With r2SCAN+D4, we obtain for antifluorite magnesium stannide a lattice parameter a of 6.737 Å. Experimentally, it has a = 6.77 Å (fluorite type). With DFT-PBEsol, we obtain for scheelite-type europium(II) tungstate a volume of 13.7 A^3/atom. Calculations on Cs₂ZnGe₃Te₈ (#19) with RPBE (remark: it relaxed far from the starting structure) yield a lattice parameter a of 8.528 Å, a lattice constant b of 16.683 Å and a c of 19.117 Å. When it is measured, a = 8.134, b = 13.114, c = 18.826 Å (293 K, diffraction, on the paper's own axes). Calculations on potassium ferrite (KFeO₂) (#61) with r2SCANh yield a theoretical Eg of 4.19 eV. With HSE06+D3, we obtain for K₃Mo₁₀O₃₀ (#12) a total magnetic moment per atom of 0.02 Bohr magnetons per atom. With HLE17, we obtain for manganese(II,III) oxide (Mn₃O₄) (#141) (structure from r2SCAN with a Hubbard U correction) a theoretical Eg of 1.10 eV. Calculations on tetragonal BaO2 (I4/mmm) with DFT (LDA) yield a lattice parameter a of 3.734 Å and a c of 6.640 Å. Measurements on it find a = 5.351 Å (tetragonal). With revPBE+D3, we obtain for 211 MAX phase Nb₂AlC an isotropic shear modulus of 128 GPa, an orientation-averaged Young's modulus of 316 GPa, an orientation-averaged Poisson's ratio of 0.230, a second-order elastic constant C11 of 343 GPa, a second-order elastic constant C12 of 109 GPa and a second-order elastic constant C13 of 132 GPa. In the lab, Nb2AlC (P63/mmc) shows a shear modulus of 117 GPa (polycrystal, ultrasonic speeds of sound), a Young's modulus of 294 GPa (polycrystal) and a Poisson's ratio of 0.21. Calculations on red lead (Pb₃O₄) (#135) (single point on the r2SCAN geometry) with LC-ωPBE yield a theoretical lowest direct bandgap of 6.76 eV. Calculations on alpha-zirconium with optB86b-vdW yield a second-order elastic constant C33 of 170 GPa, a second-order elastic constant C44 of 23.3 GPa and a second-order elastic constant C66 of 39.7 GPa. Experimentally, it has a C33 of 166 GPa (hexagonal, single crystal, 298 K), a C44 of 32.14 GPa (hcp, single crystal, 298 K) and a C66 of 35.3 GPa (α, single crystal, 298 K). With MACE-MPA-0 (a learned potential that was trained on PBE), at its own relaxed structure and not DFT's, we obtain for LaNi (#63) a volume of 23.1 A^3/atom. With hybrid DFT (HSE06), we obtain for uranium tetraboride (UB₄) (#127) a volume of 10.1 A^3/atom. In experiments on it, the volume is 9.96 Å³/atom (diffraction). Calculations on orthorhombic lanthanum gallate with r2SCAN+D3 (remark: of the electrons alone, at long wavelengths) yield an optical index n of 2.15 and a n_max − n_min of 0.0372. With RPBE, we obtain for FeSb2O4 (P42/mbc) (remark: without LO-TO splitting) an ω_max(Γ) of 666 cm-1. In the lab, FeSb2O4 (P42/mbc) shows a highest zone-centre phonon of 709 cm⁻¹ (polarised Raman). Calculations on zinc chromite (ZnCr₂O₄) (#227) with hybrid DFT (HSE06) yield a lattice parameter a of 8.321 Å. In the lab, it shows a = 8.317 Å (cubic spinel, powder, 300 K, X-ray diffraction). With r2SCANh, we obtain for B20 MnSi (P213) a theoretical Eg of 0.00 eV. In the lab, it shows a band gap of 0 eV (a metal, no gap). Calculations on CrB (Cmcm) with DFT-PBEsol yield a lattice parameter a of 2.893 Å, a lattice constant b of 7.773 Å and a c of 2.894 Å. Experimentally, it has a = 2.967, b = 7.868, c = 2.931 Å (Guinier-Hägg X-ray diffraction, on the paper's own axes). Calculations on C15 ZrCr2 (Fd-3m) with optB86b-vdW yield a second-order elastic constant C33 of 254 GPa, a second-order elastic constant C44 of 56.0 GPa and a second-order elastic constant C66 of 56.0 GPa. With hybrid DFT (HSE06), we obtain for zirconium tungstate (ZrW₂O₈) (#198) a theoretical Eg of 5.26 eV. In experiments on ZrW2O8 (P213), the band gap is 4.0 eV. Calculations on orthorhombic cesium sulfate with revPBE+D3 yield a theoretical lowest direct bandgap of 5.27 eV. Calculations on Ti₄Ni₂O (#227) with vdW-DF-cx yield a total magnetic moment per atom of 0.05 Bohr magnetons per atom. With HSE06+D3, we obtain for B19 TiPd (remark: in its own antiferromagnetic order) a total magnetic moment per atom of 0.00 Bohr magnetons per atom. With r2SCAN+D4, we obtain for chalcostibite copper antimony disulfide (#62) (remark: the highest of several in any direction) an ωLO(q → 0) of 349 cm-1. With DFT (LDA), we obtain for α-Sn (Fd-3m) a bulk modulus B of 45 GPa. Measurements on it find a bulk modulus of 42.6 GPa (α (diamond cubic)). Calculations on matlockite-type bismuth oxyiodide (geometry optimized at the r²SCAN+rVV10 level) with LC-ωPBE yield a theoretical lowest direct bandgap of 7.09 eV. When it is measured, the smallest direct gap is 1.94 eV (298 K, optical absorption). With HSEsol, we obtain for B1 lanthanum antimonide a formation energy of -1.51 eV per atom. Experiment gives LaSb (Fm-3m) a formation enthalpy of -261.1 kJ/mol (300 K, direct-reaction isoperibol calorimetry). With hybrid DFT (HSE06), we obtain for MnGa₄ (#229) a θD of 374 K. When MnGa4 (Im-3m) is measured, the Debye temperature is 389 K (cubic PtHg4 type, calorimetric, relaxation calorimetry). Calculations on CaTa4O11 (P6322) with rVV10 yield a formation energy of -3.14 eV per atom. Calculations on buetschliite (K₂Ca(CO₃)₂) with r2SCANh yield an isotropic shear modulus of 24.5 GPa, an orientation-averaged Young's modulus of 63.8 GPa, an orientation-averaged Poisson's ratio of 0.301, a second-order elastic constant C11 of 130 GPa, a second-order elastic constant C12 of 41.1 GPa and a second-order elastic constant C13 of 32.4 GPa. Calculations on hcp Gd (P63/mmc) with r2SCAN+D3 yield a volume of 33.0 A^3/atom. Experiment gives it a volume of 33.10 Å³/atom (diffraction). With r2SCAN+rVV10, we obtain for rocksalt yttrium antimonide (#225) a bulk modulus B of 66 GPa. In experiments on it, the bulk modulus is 58 GPa. Calculations on lanthanum dititanate (La₂Ti₂O₇) (#4) with B3LYP yield a theoretical lowest direct bandgap of 4.93 eV. As measured, it has a band gap of 3.8 eV (monoclinic perovskite).